Task: estimate the r²SCAN result for LaPt2Sn2 in P21/m.
Answer: real part of the dielectric constant at a wavelength of 633 nm -3.3 and imaginary part of the relative permittivity at 633 nm 16

Task: estimate the r²SCAN result for SrMg₂RhGa in P4/mmm, #123.
Answer: ε″ (interband, 0.5 eV) 4.6, ε″ (interband, 0.75 eV) 7.4, ε″ (interband, 1 eV) 11, ε″ (interband, 1.25 eV) 12, ε″ (interband, 1.5 eV) 9.7 and ε″ (interband, 2 eV) 10

Q: What does r2SCAN+rVV10 give for C₁₄H₉ClN₂ in P2₁, #4?
A: The computed direct band gap is 2.69 eV.

Q: What does r²SCAN give for LaNi2GeAs in P4/nmm?
A: The elastic constant C11 is 211 GPa, the elastic constant C12 is 65.1 GPa, the elastic constant C13 is 95.7 GPa, the elastic constant C33 is 187 GPa, the elastic constant C44 is 76.4 GPa and the elastic constant C66 is 49.3 GPa.

Task: estimate the r²SCAN result for Ti₆RuSb₂ in P6̄2m, #189.
Answer: Sb quadrupolar coupling magnitude 77.9 MHz and highest-frequency Sb NQR line 23.4 MHz

Q: What does r²SCAN give for PtAuSb in C2/m?
A: The ε″ (interband, 0.5 eV) is 89, the ε″ (interband, 0.75 eV) is 67, the ε″ (interband, 1 eV) is 52, the ε″ (interband, 1.25 eV) is 38, the ε″ (interband, 1.5 eV) is 28 and the ε″ (interband, 2 eV) is 22.

Q: What does r²SCAN give for Rb₃U₂NpO₉ in P3̄m1, #164?
A: The ab-plane effective electron mass is 18 mₑ and the electron effective mass along c is 27 mₑ.

Q: What does r²SCAN give for Mg₅Ag₃ in I4/mcm, #140?
A: The resistivity–mean free path product along the worst axis is 23.9 ×10⁻¹⁶ Ω m².

Q: What does r²SCAN give for Ta₅Ru in C2/m, #12?
A: The real part of the dielectric constant at a wavelength of 633 nm is -0.72 and the imaginary part of the relative permittivity at 633 nm is 28.

Task: estimate the r²SCAN result for RaSr₃Pb₂ in Pmc2₁, #26.
Answer: occupation n_6s per Pb atom 1.8, band center ε_6s − E_VBM of occupied Pb states -7.79 eV, occupation n_6p per Pb atom 4.4 and band center ε_6p − E_VBM of occupied Pb states -0.91 eV

Q: What does r²SCAN give for YSc₂Mg₂ in Cmcm, #63?
A: The E_f is -0.03 eV/atom.

Q: What does r²SCAN give for Mg₂Zn₃Al in Fmmm, #69?
A: The mass density is 4.42 g/cm3.

Q: What does r²SCAN give for Sc₄CBi₂N in P3̄m1, #164?
A: The Fermi-level density of states g(E_F) in the presence of SOC is 0.47 per eV per atom.

Q: What does r2SCAN+U+rVV10 give for Rb2CrBr2Cl2 in Cmce?
A: The E_f is -1.76 eV/atom.

Task: estimate the r²SCAN result for PtAl₈ in I4/mmm, #139.
Answer: E_f -0.23 eV/atom

Task: estimate the HSE06 result for Fe₄Ni₅Pt₄ in I4/m, #87.
Answer: computed band-gap energy 0.00 eV

Task: estimate the r²SCAN result for BaNiAs2 in Fmm2.
Answer: mean atoms-in-molecules (AIM) basin volume for Ba 27.0 Å3, mean atoms-in-molecules (AIM) basin volume for Ni 13.6 Å3 and mean atoms-in-molecules (AIM) basin volume for As 27.1 Å3

Q: What does r²SCAN give for Ca3TaAs3O in Pnma?
A: The energy above the convex hull is 0.0 meV atom⁻¹, the cohesive energy is 4.87 eV/atom, the mass density is 4.60 g/cm3 and the formation energy E_f calculated with spin–orbit coupling (SOC) is -1.665 eV/atom.

Task: estimate the r²SCAN result for CeZn₂ in Imma, #74.
Answer: closest Zn–Zn contact distance 2.60 angstrom and minimum cerium–zinc bond distance d_min 3.11 angstrom

Q: What does r²SCAN give for LaRhO3 in Pnma?
A: The occupation n_5d per La atom is 1.1, the band center ε_5d − E_VBM of occupied La states is -4.34 eV, the occupation n_4f per La atom is 0.2, the band center ε_4f − E_VBM of occupied La states is -3.03 eV, the occupation n_4d per Rh atom is 7.3 and the band center ε_4d − E_VBM of occupied Rh states is -2.75 eV.

Q: What does r2SCAN+U give for Co(BF₄)F in C2/c, #15?
A: The mean atoms-in-molecules (AIM) basin volume for Co is 9.6 Å3, the mean atoms-in-molecules (AIM) basin volume for B is 1.0 Å3 and the mean atoms-in-molecules (AIM) basin volume for F is 14.9 Å3.

As measured, BeO (P63mc) has a band gap of 10.6 eV (wurtzite).
Q: What does r²SCAN give for wurtzite BeO in P63mc?
A: The r2SCAN E_g w/o SOC is 8.55 eV.

Q: What does r2SCAN+rVV10 give for the Mössbauer hyperfine parameters of 119Sn in InSnSb in P3m1, #156?
A: The chemical isomer shift of tin relative to SnO₂ or CaSnO₃ is 2.53 mm/s, the ΔE_Q(Sn) is 0.24 mm/s, the zz component of the Sn electric-field-gradient tensor in its principal axis system is -2.92 ×10²¹ V/m² and the electric field gradient asymmetry η at the tin nucleus is 0.00.

Q: What does r2SCAN+rVV10 give for C₂₆H₂₈Cl₂N₄O₂RuS₂ in C2, #5?
A: The O quadrupolar coupling magnitude is 9.44 MHz, the highest-frequency O NQR line is 2.82 MHz, the zz component of the S electric-field-gradient tensor in its principal axis system is -11.9 ×10²¹ V/m², the electric field gradient asymmetry η at the sulfur nucleus is 0.37, the S quadrupolar coupling magnitude is 20.0 MHz and the highest-frequency S NQR line is 10.2 MHz.

Task: estimate the r2SCAN + SOC result for YSiBO₅ in P3₁, #144.
Answer: r2SCAN band gap with spin-orbit coupling 6.04 eV

Task: estimate the r2SCAN+rVV10 result for RbKCl₂ in R3̄m, #166.
Answer: minimum potassium–chlorine bond distance d_min 3.14 angstrom and minimum rubidium–chlorine bond distance d_min 3.25 angstrom

Q: What does r²SCAN give for FeV₂S₄ in C2/m, #12?
A: The average net Bader charge per Fe atom is 1.19 e, the average net Bader charge per V atom is 1.47 e and the average net Bader charge per S atom is -1.03 e.

Task: estimate the r²SCAN result for Ni₃RhAs₈ in P2/m, #10.
Answer: occupation n_4p per As atom 3.4 and barycentre of the filled part of the As 4p band referenced to the Fermi energy -3.72 eV

Q: What does r²SCAN give for NdMoReO8 in P21/c?
A: The mean atoms-in-molecules (AIM) basin volume for Nd is 16.4 Å3, the mean atoms-in-molecules (AIM) basin volume for Mo is 11.4 Å3, the mean atoms-in-molecules (AIM) basin volume for Re is 11.9 Å3 and the mean atoms-in-molecules (AIM) basin volume for O is 17.7 Å3.

As measured, Ge3N4 (Fd-3m) has a bulk modulus of 295 GPa (powder, high-pressure equation of state).
Task: estimate the r²SCAN result for Ge₃N₄ in I4̄3d, #220.
Answer: K_0 206 GPa

Task: estimate the r²SCAN result for TaMoRh₆ in P6̄m2, #187.
Answer: closest Rh–Rh contact distance 2.69 angstrom, minimum molybdenum–rhodium bond distance d_min 2.70 angstrom and minimum tantalum–rhodium bond distance d_min 2.71 angstrom

Task: estimate the r²SCAN result for Mn₃Ru₄Al in Pmmm, #47.
Answer: elastic constant C11 312 GPa, elastic constant C12 167 GPa, elastic constant C13 163 GPa, elastic constant C22 393 GPa, elastic constant C23 74.1 GPa and elastic constant C33 390 GPa